{"formula": "HfSSe", "sg": "P3m1, trigonal", "case": "-1.5% (0001) biaxial strain", "xc": "PBE+D3(BJ)", "E(ε) − E(0) [meV atom⁻¹]": 5.379, "mean in-plane normal stress in the tension-positive convention [GPa]": -2.430}
{"formula": "intermetallic FePdNiPt", "sg": "P4/mmm, tetragonal", "xc": "WC", "density of states N(E) averaged over approximately E_F ± 0.2 eV [states/eV per atom]": 0.886, "spin polarization near E_F [%]": -57.03, "maximum atom-resolved spin moment [μ_B]": 3.093}
{"formula": "NaLaZr2O6", "sg": "I-42m", "case": "+1.5% biaxial strain in the (001) plane", "xc": "GGA-PBE", "lattice constant a [Å]": 5.821, "unit-cell parameter c [Å]": 8.316, "density [g/cm3]": 5.190, "average nearest-neighbor distance [Å]": 2.200, "shortest Na–neighbor distance in the first coordination shell [Å]": 2.699, "maximum first-shell Na–neighbour separation r_max [Å]": 2.910}
{"formula": "body-centered tetragonal Sn", "sg": "I4/mmm, tetragonal", "case": "starting from the Immm structure", "xc": "GGA-PBEsol", "volume per atom [Å3/atom]": 26.0, "experimental value": "volume = 29.51 Å³/atom (diffraction)"}
{"formula": "CuAu-ordered GaSb₀.₅As₀.₅", "xc": "LDA", "enthalpy of formation [eV atom⁻¹]": -0.20}
{"formula": "LuIn2GaO6", "sg": "R3", "xc": "HSE06@PBE", "theoretical VBM–CBM gap [eV]": 3.44}
{"formula": "ZnLa4HgSe8", "sg": "I-4", "case": "-1% biaxial strain in the (001) plane", "xc": "PBEsol+U", "theoretical VBM–CBM gap [eV]": 1.36}
{"formula": "Ga₃PAs₂", "sg": "P6₃mc, hexagonal", "xc": "GGA-PBE", "reciprocal of the direction-averaged inverse hole effective mass [m_0]": 0.097}